Calculated properties

1. CrRh$_2$Sn intermetallic (I4/mmm, No. 139), -1% uniaxial strain along [110]: TM magnetic moment per atom 0.00 μB per atom
2. NaScAg2Cl6 (R3), +1.5% biaxial strain in the (0001) plane, other dimensions held: DD-RSH-CAM computed band gap 6.31 eV
3. lithium mercury phosphide Li$_4$HgP$_2$ (R-3m, No. 166): r²SCAN computed E$_g$^dir 1.748 eV
4. MnPt5 (Cmmm): GGA-PBEsol magnetic moment per atom 0.74 μB per atom
5. calcium zinc telluride CaZnTe$_2$ (P-31m, No. 162): HSE12 (remark: doubtful: the cell and its end members may not have kept one structure) formation energy referenced to the P63/mmc phases of CaTe and ZnTe 81.27 meV per atom
6. beta-NaFeO2-type MgSiN$_2$, +1.6% biaxial strain in the (001) plane: r²SCAN lattice constant a 5.356 angstrom, lattice constant b 6.557 angstrom, lattice constant c 4.939 angstrom, theoretical density 3.079 g/cc, mean nearest-neighbour (NN) spacing 1.833 angstrom, shortest Si nearest-neighbour distance 1.739 angstrom [measured: MgSiN2 (Pna21): a = 5.271, b = 6.469, c = 4.984 Å (10 K, time-of-flight neutron powder diffraction, on the paper's own axes); unstrained MgSiN2 (Pna21): density 3.12 g/cm³ (X-ray density, X-ray powder diffraction)]
7. Ti2Fe3S4 (Cm): GGA-PBEsol ν$_{VRH}$ 0.258, speed of sound (longitudinal, polycrystalline) 5.916 km/s, S-wave velocity of the polycrystalline material 3.377 km/s, θ$_D$ from elastic constants 464.0 K
8. TiSiO$_4$ (I-4m2, No. 119): DFT-LDA mean atomic volume 20.3 Å³/atom
9. Ti$_2$IrRh$_3$Sn$_2$ intermetallic (C222, No. 21): r2SCAN+SOC N(E) within ~0.4 eV of E$_F$ 0.492 states/eV per atom, formation energy referenced to the I4/mmm phases of TiRh$_2$Sn and TiIr$_2$Sn -6.609 meV per atom
10. D019 Fe3Ga (P63/mmc): HSE (remark: doubtful) mean atomic volume 13.1 Å³/atom [measured: Fe3Ga (Pm-3m): volume 12.67 Å³/atom (diffraction)]
11. SrLaNO (R3m, No. 160): mBJ electron effective mass 0.77 mₑ
12. yttrium indium gallium nitride Y$_2$InGaN$_4$ (Amm2, No. 38): HSE lattice constant a 3.564 angstrom, lattice constant b 7.137 angstrom, lattice constant c 9.855 angstrom, theoretical density 5.543 g/cc, mean nearest-neighbour (NN) spacing 2.098 angstrom
13. Hf$_2$WCu intermetallic (P4/mmm, No. 123), on the lattice of Ti2WCu: vdW-DF-C09 N(E) within ~0.2 eV of E$_F$ 0.746 states/eV per atom, average electron speed at the Fermi level 4.678 10⁵ m/s
14. cesium gold iodide Cs$_3$Au$_2$I (Immm, No. 71), -3% uniaxial strain along [001]: MN12-SX computed E$_g$^dir 2.864 eV
15. TaNb$_3$Ru$_6$ intermetallic (Amm2, No. 38): r²SCAN mean atomic volume 15.6 Å³/atom
16. CsTlCu$_2$BrCl$_3$ (P1, No. 1): r²SCAN formation energy from the elements -1.11 eV per atom